DFT results

| Formula | Symmetry | Case | Functional | Remark | Theoretical band gap [eV] | experiment |
|---|---|---|---|---|---|---|
| Tb2Ir2Pb | C2/c | - | r2SCAN | 4f levels left out | 0.00 | - |
| Ga3Cu2Sm3 | Cmcm | - | r2SCAN | 4f levels left out | 0.00 | - |
| Ga24In7BN32 | P-43m | - | r2SCANh | - | 2.22 | - |
| NbV3Te8 | P-6m2 | - | r2SCAN+rVV10 | - | 0.00 | - |
| GaY3O6 | Cmc2_1 | - | DD-RSH-CAM with spin-orbit coupling | - | 6.81 | band gap = 5.49 eV (powder, UV-visible absorption) |
| triclinic potassium gadolinium double molybdate | - | - | HSE06 | - | 4.92 | - |
| ZnNdAsO | P4/nmm | - | r2SCAN+rVV10 | 4f levels left out | 1.17 | band gap = 1.9 eV (optical) |
| AlTe (aluminium monotelluride) | P6_3/mmc | spin polarisation off | r2SCAN+rVV10 | - | 1.08 | - |